Compound	Space group	Case	Functional	Remark	Result	experimental value
Al2Se5	C2/m	-	r2SCAN+D3(BJ)	-	lattice constant a 12.76 angstrom; lattice parameter b 3.774 angstrom; c-axis length 9.012 angstrom; crystallographic density Dx 4.274 g cm⁻³; mean distance to the closest neighbouring atom 2.411 angstrom; conventional-cell β 126.5 degrees	-
IrMoNi	P2_1/m	(001)-plane biaxial strain: -1%	SevenNet-l3i5 (machine-learned potential)	doubtful: it relaxed to a cell whose proportions differ from the given one's by over 8%	mean atomic volume 13.6 A^3/atom	-
SeSnTe	C2/m	(100)-plane biaxial strain: -1%	PBEsol	-	lattice constant a 13.31 angstrom; lattice parameter b 4.018 angstrom; c-axis length 7.017 angstrom; crystallographic density Dx 6.585 g cm⁻³; mean distance to the closest neighbouring atom 2.841 angstrom; distance from tellurium to the closest atom in its first coordination shell 2.967 angstrom	-
Cl3CuNa2	I4/mmm	-	TASK	-	average electron effective mass 0.50 m0	-
Al2N3Sc	Amm2	-	r²SCAN	-	average electron effective mass 0.65 m0	-
Cd3HgSe8Zn4	R3m	at 6 gigapascals	HSE06	-	calculated minimum direct energy gap 1.288 eV	-
alpha-O3SiSr	-	+1.2% strain applied along the [010] axis	SOGGA	-	calculated minimum direct energy gap 4.669 eV	-
C8O4Te2	Pnnm	+3% (001) biaxial strain, out-of-plane dimension fixed	rVV10	-	wavenumber of the lowest-lying optical phonon at the Brillouin zone centre (negative if imaginary) 23.11 cm^-1	-
Al2In3N3P2	Cm	-	HSE06	-	calculated band-gap energy 0.48 eV	-
MoS5TeW2	P3m1	-	LDA	doubtful: it includes the strain energy of another functional's geometry	formation energy per atom -0.84 eV atom⁻¹	-
Nb2P3	C2/m	-	r²SCAN	-	formation energy per atom -0.68 eV atom⁻¹	-
Pd4TaV3	P-1	-	PBEsol	-	formation energy per atom -0.23 eV atom⁻¹	-
F6Na2Tc	P-3m1	-	r2SCAN+rVV10	doubtful: the average over energy may be far from the value at the Fermi level itself, and can even change the other way	N(E) within ~0.2 eV of EF 1.597 states/eV per atom	-
Cl	Cmce	at 1.5 GPa	LDA	-	mean atomic volume 20.5 A^3/atom	Cl (Cmce) at ambient pressure: volume = 27.53 Å³/atom (22 K, diffraction)
Sr2Fe2O5	Pbcm	-	rigid-ion Morse (force field)	doubtful: it relaxed to a cell whose proportions differ from the given one's by over 8%	mean atomic volume 13.6 A^3/atom	Sr2Fe2O5 (Ima2): volume = 13.57 Å³/atom (diffraction)
NiOsPt6	P4/mmm	-	PBEsol	-	wavenumber of the lowest-lying optical phonon at the Brillouin zone centre (negative if imaginary) 89.25 cm^-1	-
Ge2Pt2Zn	P-3m1	-	r2SCAN+D3(BJ)	-	calculated band-gap energy 0.00 eV	-
Hf3Rh4Ni	P4/mmm	-	PBEsol	-	formation energy per atom -0.72 eV atom⁻¹	-
BaO9Ta7	P4/mmm	-	PET-OMAD-S (machine-learned potential)	-	K0 224 GPa	-
MoCu5	Cmmm	-	PBEsol+DMFT	-	largest lasting magnetic moment of any d shell in the paramagnetic regime 0.403 μ_B; max. instantaneous d moment 1.858 μ_B; QP mass enhancement 1.223	-
CuC2N3	Pnma	-1% biaxial strain in the (001) plane	PBEsol	doubtful	average electron effective mass 0.70 m0	-
AgF6Ru	R-3	+2.4% strain applied along the [0001] axis	r²SCAN	-	total magnetic moment per atom 0.38 μB/atom	-
MoPt4	R-3m	-	WC	-	mean atomic volume 15.1 A^3/atom	-
RuTi3Zn2	I4/mmm	I4/mmm ordering, 56% unlike pairs	r²SCAN	-	ΔE relative to the P4/mmm configuration 24.15 meV per atom	-
Nb4Ta5	I4/mmm	-	PET-OMat-S (machine-learned potential)	-	formation energy per atom 0.00 eV atom⁻¹	-
SrSi2-type BaSi2	-	-	WC	-	mean atomic volume 24.9 A^3/atom	BaSi2 (P-3m1): volume = 25.20 Å³/atom (diffraction)
Cl6CrRbV	P-31c	(0001)-plane biaxial strain: +1.5%	PBEsol+DMFT	-	largest lasting magnetic moment of any d shell in the paramagnetic regime 3.005 μ_B; max. instantaneous d moment 3.127 μ_B	-
CuAu-ordered GaInP2	P-4m2	(001)-plane biaxial strain: -2.4%	PBEsol	-	average electron effective mass 0.09 m0	GaInP2 (alloy, F-43m): electron mass = 0.092 m_e (film, optically detected cyclotron resonance)
SbP3	R3	-	r²SCAN	-	formation energy per atom 0.10 eV atom⁻¹	-
CHf6O2	P-31m	-	PET-MAD-S 1.6 (machine-learned potential)	-	K0 155 GPa	-
Cs2F6Hg	Fm-3m	-	r²SCAN	-	formation energy per atom -1.94 eV atom⁻¹	-
C4HfSiV2	P3m1	at 16 gigapascals	PBEsol	-	N(E) within ~0.2 eV of EF 0.504 states/eV per atom	-